At the r2SCAN level, LaAlSi₂ (space group P-3m1, trigonal) shows a volume of 22 Å³ per atom. Measurements on it find a volume of 21.80 Å³/atom (diffraction).
At the r2SCAN level, BaCo2Ge2O7 (space group Cmcm) shows a formation energy of -1.9 eV per atom.
According to r2SCAN, LaLuSe₃ (space group Cmcm, orthorhombic) has an electronic permittivity of 7.52, a lowest optical vibration of 48 cm⁻¹, a highest vibration at Γ, with the longitudinal shift of 229 cm⁻¹, a total width of the hyperbolic ranges of 93 cm⁻¹ and a lowest polar vibration of 60 cm⁻¹.
At the r2SCAN level, LiSr₂AlSi₂ (space group Pmc2₁, orthorhombic) shows a volume of 24 Å³ per atom.
At the r²SCAN+rVV10 level, Hf2SeBr5 (space group Amm2) shows a formation energy of -1.5 eV per atom.
At the HSE06 level, SnGeO₃ (space group R-3, rhombohedral) shows a magnetic moment of 0.0 μB per atom.
At the r2SCAN level, TmPt₄Al (space group I4/mmm, tetragonal) (remark: 4f moments left out) shows a magnetic moment of 0.0 μB per atom.
According to AMSET (r²SCAN's bands fitted to HSE06's, with spin-orbit coupling), delafossite copper scandium oxide (space group R-3m, rhombohedral) (temperature: 300, bands: hse06, carriers: holes, doping: 19) has a share of polar phonons in the pure crystal's scattering of holes at 300 K of 81 %, a rate at which polar phonons scatter holes in the pure crystal at 300 K of 48.4 per ps, a conductivity with 10¹⁹ holes per cm³ at 300 K by AMSET of 11 S/cm and a Seebeck coefficient with 10¹⁹ holes per cm³ at 300 K by AMSET of 548 μV/K.
At the PBEsol level, Lu₂YCu (space group P4/mmm, tetragonal) shows a density of 8.70 g/cm³ and a states at Fermi level of 1.26 per eV per atom.
According to r2SCAN, RbAlF4 (space group P4/mbm) has a calculated band gap of 8.2 eV.
At the r²SCAN+rVV10 level, TlAgI2 (space group I4/mcm) shows a hole mass in the heaviest direction of 1.03 mₑ, a holes' distance to the next band at their edge of 0.44 eV, an electrons' least distance to the next band, among the states near their edge of 1.21 eV and a holes' least distance to the next band, among the states near their edge of 0.31 eV.
According to r2SCAN, CsHgScTe₃ (space group Cmcm, orthorhombic) has a formation energy of -1.1 eV per atom.
According to HSE06, δ-bismuth triborate has a formation energy of -2.2 eV per atom.
At the r2SCAN level, LuCu2Si2 (space group I4/mmm) shows a plasma energy in r2SCAN of 4.85 eV, a resistivity at 300 K of a square wire 8 nm wide in r2SCAN of 33.6 μΩ cm, a phonon-limited resistivity at 77 K by Ziman's formula in r2SCAN of 1.40 μΩ cm, a rise of the phonon-limited resistivity with temperature at 300 K in r2SCAN of 0.384 % per K, a Drude lifetime of the electrons at 300 K in r2SCAN of 20.8 fs and a ratio of the highest to the lowest resistivity by direction in r2SCAN of 1.18.
According to r²SCAN+rVV10, hydrogen iodide (space group P4₂/n, tetragonal) has a field gradient Vzz at I of 85.88 10²¹ V/m², an asymmetry η of the gradient at I of 0.18 and a frequency of ¹²⁷I's highest NQR line of 426.0 MHz.
According to a learned potential, on a structure that the potential relaxed and DFT didn't, Cs₄MgMoN₄ (space group I222, orthorhombic) has a volume by a learned potential, on a structure that it relaxed and DFT didn't of 24.32 Å³ per atom, a formation energy by a learned potential, on a structure that it relaxed and DFT didn't of -0.314 eV per atom and an energy above rivals by a learned potential, on a structure that it relaxed and DFT didn't of 93 meV per atom.
At the r²SCAN+rVV10 level, HfSb₂O₆ (space group P3, trigonal) shows a density of 7.12 g/cm³, an energy above competing phases of 178 meV/atom and a cohesive energy of 5.42 eV/atom.
According to r2SCAN, CaCu₄Be (space group P-6m2, hexagonal) has a density of 5.92 g/cm³, an energy above competing phases of 45 meV/atom, a cohesive energy of 3.65 eV/atom and a states at Fermi level of 0.32 per eV per atom.
According to r²SCAN+rVV10, HgVO3 (space group P-1) has a density of 7.09 g/cm³ and a cohesive energy of 4.76 eV/atom.
At the rev-vdW-DF2 level, InGa₃SeS₃ (space group P3m1, trigonal) shows a formation energy of -0.6 eV per atom.
At the r2SCAN level, berlinite (AlPO4) (space group P3121) shows a formation energy of -2.9 eV per atom. Measurements on AlPO4 (P3121) find a formation enthalpy of -1734 kJ/mol (298.15 K, HF solution calorimetry of Juza et al.).
According to r2SCAN, Sc₃WC₄ (space group Immm, orthorhombic) has a magnetic moment of 0.0 μB per atom.
According to r2SCAN, Sr₂Mg₂Zn (space group Immm, orthorhombic) has a share of sunlight that a flat surface absorbs of 30 %, a plasmonic quality −ε1/ε2 at 350 nm of 1.00, a reflectance at 350 nm of 57 %, a transmittance of daylight through a film 10 nm thick of 41 %, a contrast of the reflectance between polarisations at 350 nm of 18 points and a ratio of the second-greatest to the greatest of the three principal plasma energies of 0.74.
According to r2SCAN, low-pressure magnesium boron nitride has a magnetic moment of 0.0 μB per atom.